Calculated properties

| formula | symmetry | system | functional | result | measured |
|---|---|---|---|---|---|
| rock-salt PbTe | Fm-3m | - | PET-MAD-S 1.6 (machine-learned potential) | longitudinal speed of sound in a polycrystal 2.870 km/s; transverse speed of sound in a polycrystal 1.589 km/s; elastic Debye temperature 160.9 K | longitudinal speed of sound 2910 m/s (300 K, ultrasonic pulse-echo), transverse speed of sound 1600 m/s, or 1.6 km/s (NaCl type), Debye temperature 125 K (cubic, single crystal) |
| tetragonal Sn6Ni3Pr2 | I4mm | - | PBE | formation energy -0.45 eV/atom | - |
| rhombohedral Al2RuBiS6 | R3 | at 5 GPa | PBEsol | density of states within about 0.2 eV of the Fermi level 0.464 states/eV per atom | - |
| cubic yttrium(III) oxide | Ia-3 | +1.2% (001) biaxial strain | PBEsol | volume 14.8 Å³/atom | unstrained Y2O3 (Ia-3): volume 14.87 Å³/atom (diffraction) |
| SiMo4Ge7 | Pm | +1% biaxial strain in the (001) plane | PET-OMAD-S (machine-learned potential) | volume 15.5 Å³/atom | - |
| monoclinic Pd2Pt2GeSi3 | Pm | at 10 GPa | PBEsol | volume 14.4 Å³/atom | - |
| tetragonal MoTiC2 | P4/mmm | cell parameters taken from TiZrC2 | r²SCAN | elastic Debye temperature 699.1 K | - |
| monoclinic Sn3SO6 | P21/m | - | mBJ | calculated smallest direct gap 2.760 eV | - |
| rhombohedral Cd4SeTe3 | R3m | at 6 GPa | LAK | calculated band gap 1.13 eV | - |
| Cs3BrI2 | I4/mmm | - | PBEsol | volume 53.0 Å³/atom | - |
| trigonal AgNi2Co3 | P-3m1 | cell parameters taken from Co3Ni2Cu | PBE | magnetic moment 1.02 μB/atom | - |
| hexagonal GaAuO2 | P63/mmc | - | PET-OMAD-S (machine-learned potential) | elastic constant C44 34.00 GPa; Poisson's ratio (Hill average) 0.337; longitudinal speed of sound in a polycrystal 4.890 km/s; transverse speed of sound in a polycrystal 2.428 km/s; elastic Debye temperature 354.8 K | - |
| rhombohedral ScAlO3 (scandium orthoaluminate) | R32 | - | MACE-MPA-0 (machine-learned potential) | formation energy -3.35 eV/atom | - |
| zinc-blende SiGe | F-43m | - | PBEsol | volume 21.4 Å³/atom | - |
| Ba2YTaO6 | Fm-3m | +2% uniaxial strain along [110] | PET-OMat-S (machine-learned potential) | volume 15.6 Å³/atom | - |
| In2BAlN4 | I-4 | +2% biaxial strain in the (001) plane | PBEsol | energy relative to the unstrained cell 6.215 meV/atom; mean in-plane stress, positive in tension 4.437 GPa | - |
| rhombohedral SnSi6C7 | R3m | - | PBEsol | electron effective mass 0.41 m_e | - |
| monoclinic AlGaLu2O6 | C2/m | - | PBE | hole mass (harmonic mean over directions) 2.190 m_e | - |
| hexagonal ZnPbS2 | P-6m2 | - | rev-vdW-DF2 | volume 27.6 Å³/atom | - |
| InS | C2/m | - | r2SCAN+rVV10 | volume 23.5 Å³/atom | InS (Pnnm): volume 23.29 Å³/atom (diffraction) |
| rhombohedral P2FeGaO6 | R3m | - | revPBE | largest spin moment on one atom 3.938 μB | - |
| rhombohedral AlInB2N4 | R3m | - | PBEsol | electron effective mass 0.40 m_e | - |
| In3P2As | I-4m2 | - | r²SCAN | lattice constant a 4.226 Å; lattice constant c 17.90 Å; density 5.000 g/cm³; mean distance to the nearest neighbour 2.577 Å; shortest distance from As to its first shell of neighbours 2.624 Å; longest distance from As to its first shell of neighbours 2.624 Å | - |
| trigonal Ta4Sn2C3Ge3 | P3m1 | - | rev-vdW-DF2 | formation energy 0.49 eV/atom | - |
| orthorhombic NbCu3Se2S2 | Cmm2 | +0.5% (001) biaxial strain | MACE-MPA-0 (machine-learned potential) | energy relative to the unstrained cell 0.312 meV/atom; mean in-plane stress, positive in tension 0.442 GPa | - |
| Al2Ga2P3As | Pm | -1.6% uniaxial strain along [100] | LDA | hole mass (harmonic mean over directions) 0.308 m_e; energy relative to the unstrained cell 2.730 meV/atom; uniaxial stress, positive in tension -2.641 GPa | - |
| trigonal W4S7Se | P3m1 | +1.6% (0001) biaxial strain | PBE+D3(BJ) | lattice constant a 3.220 Å; lattice constant c 24.32 Å; density 7.901 g/cm³; mean distance to the nearest neighbour 2.429 Å; shortest distance from W to its first shell of neighbours 2.413 Å; longest distance from W to its first shell of neighbours 2.530 Å | - |
| W2Ti2SSe7 | Pm | - | PBE+D3(BJ) | mean distance from the Ti site to its 6 nearest neighbours 2.533 Å | - |
| Cu2AuAl | Fm-3m | at 5 GPa | PET-OMat-S (machine-learned potential) | lowest optical phonon at the zone centre (negative if imaginary) 159.6 cm⁻¹ | - |
| K2ClBr | R-3m | +1.5% uniaxial strain along [11-20] | PBE | energy relative to the unstrained cell 0.216 meV/atom; uniaxial stress, positive in tension 0.266 GPa | - |
| Cs2TaVS6 | Fm-3m | - | PET-OMAD-S (machine-learned potential) | lowest optical phonon at the zone centre (negative if imaginary) 74.65 cm⁻¹ | - |
| tetragonal GaRbH4 | I-4m2 | shear strain of +1.5% between the [001] and [110] directions | HSE06@PBE | calculated band gap 4.93 eV | - |